Computed values

At the DFT (r2SCAN) level, UCoB4 (space group Pbam) shows a largest atomic moment of 1.52 μB, a magnetisation of 0.00 T, a size of the spin polarisation at Fermi level of 0.0 % and a lead of parallel spins over the best other order of -26 meV per magnetic atom. According to r2SCAN+rVV10, RbMn2Zn2As3 (space group No. 53) has a largest atomic moment of 3.93 μB, a magnetisation of 0.00 T and a lead of parallel spins over the best other order of -305 meV per magnetic atom. According to DFT (r2SCAN), EuRu2Sb2 (space group No. 139) has a largest atomic moment of 6.87 μB, a magnetisation of 0.74 T, a size of the spin polarisation at Fermi level of 33 % and a lead of parallel spins over the best other order of 2 meV per magnetic atom. According to r2SCAN+U, lithium cobalt silicate (space group No. 82) has a largest atomic moment of 2.49 μB, a magnetisation of 0.00 T and a lead of parallel spins over the best other order of -1 meV per magnetic atom. According to DFT (r2SCAN), LiCrF4 (space group No. 143) (remark: the magnetic order is undecided) has a largest atomic moment of 2.37 μB, a magnetisation of 0.19 T and a lead of parallel spins over the best other order of -13 meV per magnetic atom. When CoV2O6 (C2/m) is measured, the ordered moment is 4.77 μB (for Co, 4 K, neutron powder diffraction). When CoV2O6 (P-1) is measured, the saturation moment per atom is 0.3222 μB (powder, in a saturating field, 2 K, magnetisation isotherm). At the DFT (r2SCAN) level, cobalt metavanadate (space group No. 136) shows a largest atomic moment of 0.44 μB, a magnetisation of 0.14 T, a size of the spin polarisation at Fermi level of 100 % and a lead of parallel spins over the best other order of 9 meV per magnetic atom. According to r2SCAN+U, Ti7F27 (space group No. 5) (remark: the magnetic order is undecided) has a largest atomic moment of 0.71 μB, a magnetisation of 0.02 T and a lead of parallel spins over the best other order of 0.0 meV per magnetic atom. At the DFT (r2SCAN) level, Cr2IrB2 (space group No. 58) shows a largest atomic moment of 2.40 μB, a magnetisation of 0.00 T and a size of the spin polarisation at Fermi level of 0.0 %.